formula	space group	case	theory	remark	result	measured
BaSrTi2O6	Fm-3m	-	r2SCAN	-	Hill-averaged Poisson ratio 0.232; aggregate compressional wave velocity VP 7.856 km/s; polycrystalline shear wave velocity 4.641 km/s; Debye temperature from elastic constants 662.2 K	-
Mg3GaC	Pm-3m	-	PBEsol	-	Hill-averaged Poisson ratio 0.222; aggregate compressional wave velocity VP 6.488 km/s; polycrystalline shear wave velocity 3.879 km/s; Debye temperature from elastic constants 499.9 K	-
W3Al	Pm-3n	-	PBE	-	Hill-averaged Poisson ratio 0.265; aggregate compressional wave velocity VP 5.377 km/s; polycrystalline shear wave velocity 3.041 km/s; Debye temperature from elastic constants 401.9 K	-
elemental silicon-I	-	-	r2SCAN	-	Hill-averaged Poisson ratio 0.212; HV (empirical estimate) 10.47 GPa; aggregate compressional wave velocity VP 9.048 km/s; polycrystalline shear wave velocity 5.470 km/s; Debye temperature from elastic constants 661.9 K	Poisson's ratio 0.22 (298 K), Knoop hardness 1150 kgf/mm², or 11.28 GPa (diamond, 300 K), longitudinal speed of sound 8430 m/s, transverse speed of sound 5.41 km/s, Debye temperature 640 K (bulk value)
zinc-blende BP	F-43m	-	PBEsol	-	Hill-averaged Poisson ratio 0.137; HV (empirical estimate) 24.61 GPa; aggregate compressional wave velocity VP 11.37 km/s; polycrystalline shear wave velocity 7.373 km/s; Debye temperature from elastic constants 1065 K	Poisson's ratio 0.19, Knoop hardness 3200 kgf/mm², or 31.38 GPa (100 g load), Debye temperature 980 K (sphalerite, approximate)
B3 magnesia	-	at the lattice parameters of ZnO	PBEsol	-	Hill-averaged Poisson ratio 0.339; aggregate compressional wave velocity VP 8.142 km/s; polycrystalline shear wave velocity 4.021 km/s; Debye temperature from elastic constants 589.7 K	unstrained MgO (Fm-3m): Debye temperature 941 K; unstrained MgO (cubic, Fm-3m): Poisson's ratio 0.18; unstrained MgO (periclase, Fm-3m): longitudinal speed of sound 9.68 km/s, transverse speed of sound 6.01 km/s (298 K, isotropic average from elastic moduli)
cubic AuPt3	No. 221	at the lattice parameters of Fe3Au	AM05	-	Hill-averaged Poisson ratio 0.386; aggregate compressional wave velocity VP 5.929 km/s; polycrystalline shear wave velocity 2.554 km/s; Debye temperature from elastic constants 367.6 K	-
diamond-cubic germanium	No. 227	-	PBEsol	-	Hill-averaged Poisson ratio 0.219; HV (empirical estimate) 7.158 GPa; aggregate compressional wave velocity VP 5.010 km/s; polycrystalline shear wave velocity 3.006 km/s; Debye temperature from elastic constants 348.2 K	Poisson's ratio 0.278 (cubic), microindentation hardness 800 kgf/mm² (single crystal), longitudinal speed of sound 5400 m/s, or 5.4 km/s, transverse speed of sound 3.26 km/s, Debye temperature 360 K (3-layer polytype, calorimetric, fitted where Cm = half of 3R)
cubic dimagnesium germanide	-	-	r2SCAN	-	Hill-averaged Poisson ratio 0.158; aggregate compressional wave velocity VP 6.274 km/s; polycrystalline shear wave velocity 3.998 km/s; Debye temperature from elastic constants 471.4 K	Debye temperature 488 K
B1 scandium mononitride	-	-	PBE	-	Hill-averaged Poisson ratio 0.190; aggregate compressional wave velocity VP 9.669 km/s; polycrystalline shear wave velocity 5.984 km/s; Debye temperature from elastic constants 870.7 K	Debye temperature 721 K
cubic Hf2CaSrO6	No. 225	-	PBEsol	-	Hill-averaged Poisson ratio 0.259; aggregate compressional wave velocity VP 6.574 km/s; polycrystalline shear wave velocity 3.751 km/s; Debye temperature from elastic constants 518.9 K	-
antifluorite potassium hexachlororhenate(IV)	No. 225	-	PBE	not the ground state	Hill-averaged Poisson ratio 0.284; aggregate compressional wave velocity VP 2.578 km/s; polycrystalline shear wave velocity 1.417 km/s; Debye temperature from elastic constants 154.2 K	-
cubic Cs2SnBr6 (cesium tin(IV) bromide)	No. 225	at the lattice parameters of Cs2SnI6	PBEsol	doubtful	Hill-averaged Poisson ratio 0.288	-
cubic perovskite strontium titanium oxide	-	-	PBEsol	-	Hill-averaged Poisson ratio 0.235; aggregate compressional wave velocity VP 8.182 km/s; polycrystalline shear wave velocity 4.817 km/s; Debye temperature from elastic constants 695.5 K	Poisson's ratio 0.232 (bulk), longitudinal speed of sound 8.03 km/s (perovskite, isotropic aggregate), transverse speed of sound 4.778 km/s (perovskite, cubic, 298 K, Hill average of single-crystal constants, ultrasonic pulse), Debye temperature 515 K (from heat capacity below 9 K, on a single crystal)
rock-salt YSb	Fm-3m	on the lattice of YBi	PBEsol	-	Hill-averaged Poisson ratio 0.233; aggregate compressional wave velocity VP 4.085 km/s; polycrystalline shear wave velocity 2.411 km/s; Debye temperature from elastic constants 255.1 K	-
zinc-blende Si0.5Ge0.5	-	-	PBEsol	-	Hill-averaged Poisson ratio 0.213; HV (empirical estimate) 8.673 GPa; aggregate compressional wave velocity VP 6.328 km/s; polycrystalline shear wave velocity 3.822 km/s; Debye temperature from elastic constants 454.0 K	-